First-principles data

## CuMnSb [F-43m]
PBE results
remark: not the ground state
total magnetic moment per atom: 1.4 Bohr magnetons per atom

## L12 TiPt3 [Pm-3m]
rSCAN results
Fermi-surface average of vF: 2.765 10⁵ m/s
GH: 115.8 GPa
modulus of elasticity (Hill average): 302.1 GPa
elastic tensor component C11: 365.9 GPa
elastic tensor component C12: 204.0 GPa
elastic tensor component C44: 147.1 GPa

## wurtzite AlAs [P6_3mc]
GW (G0W0 from PBEsol) results
computed band gap: 2.4 eV
experiment: AlAs (F-43m): band gap 2.16 eV (298 K)

## Al4As3Sb [Pmm2]
PBEsol results
me*: 0.20 m_e

## LiAg5Sn2 [Pm]
PET-MAD-S 1.6 (machine-learned potential) results
mean atomic volume: 19 Å³/atom

## GeSiO4 [P21/c]
PET-MAD-S 1.6+D3(BJ) (machine-learned potential) results
mean atomic volume: 8 Å³/atom

## HfZr3CN3 [R3m], +1% uniaxial strain along [1-100]
PBEsol results
density of states N(E) averaged over approximately EF ± 0.2 eV: 0.305 states/eV per atom
E(ε) − E(0): 1.358 meV per atom
uniaxial stress σ (positive in tension): 3.735 GPa

## ordered Hf0.25Zr0.75O2 [P-42m], -3% equibiaxial strain in (110), other strain components zero
PBE results
me*: 0.80 m_e

## Ti2NbN3 [Immm]
PBE results
longest Ti–neighbour distance in the first coordination sphere: 2.157 Å

## In3Ga5N4As4 [P3m1]
PBEsol results
remark: doubtful: it includes the strain energy of another functional's geometry
ΔEf: 0.0 eV per atom

## Sr2SiCO6 [R32]
PBE results
ΔEf: -2.5 eV per atom

## Na6MnO4 [P6_3mc]
PBE+U results
ΔEf: -1.6 eV per atom

## Co5Pd3Si2Ge2 [Pmm2], external pressure of 3 GPa
PBE results
mean atomic volume: 12 Å³/atom

## Cd2GaTaAs4 [Pmm2]
PBEsol results
remark: without LO-TO splitting
maximum zone-center phonon frequency (no LO-TO splitting): 256 cm^-1

## SrTiO3 [P4mm]
LDA (VWN) results
remark: doubtful: it includes the strain energy of another functional's geometry
energy difference ΔE with respect to the R3m phase: -0.17 meV per atom

## α-Ti [P63/mmc], +1.5% uniaxial strain along [11-20]
PBEsol results
mean atomic volume: 17 Å³/atom
experiment: unstrained Ti (P63/mmc): volume 17.66 Å³/atom (diffraction)

## Y3InN4 [C2/m]
PBE results
ε(0): 54

## Ta2WGe6 [C222], uniaxial strain ∥ [100]: -1.5%
LDA results
density of states N(E) averaged over approximately EF ± 0.2 eV: 0.315 states/eV per atom

## CoPtSi2 [Pm], external pressure of 12 GPa
LDA results
density of states N(E) averaged over approximately EF ± 0.4 eV: 0.242 states/eV per atom

## W2SnGeO8 [Cmm2]
PBEsol results
ΔEf: -1.8 eV per atom

## InF, nanosheet
PBEsol results
hole eff. mass (directional harmonic avg.): 0.719 m_e

## Cu2Ti3TeP6O24 [R3], +1.5% isotropic strain within the (0001) plane
PBE0+D3(BJ) results
computed band gap: 3.0 eV

## CoPd [P-6m2]
r2SCAN results
density of states N(E) averaged over approximately EF ± 0.2 eV: 0.933 states/eV per atom
Fermi-surface average of vF: 3.660 10⁵ m/s
spin polarization near the Fermi level: -73.47 %
maximum site-projected spin moment: 2.112 μ_B
experiment: CoPd (phase not stated): ordered moment 2 μB (for Co, neutron diffraction)

## rock-salt CaO [Fm-3m], +2% biaxial strain in the (001) plane
PBE results
minimum optical phonon frequency ω_min at the Γ point (imaginary modes negative): 211.0 cm^-1
mean high-frequency relative permittivity: 3.775
experiment: unstrained CaO (Fm-3m): electronic permittivity 3.28 (square of refractive index, labelled sodium D line)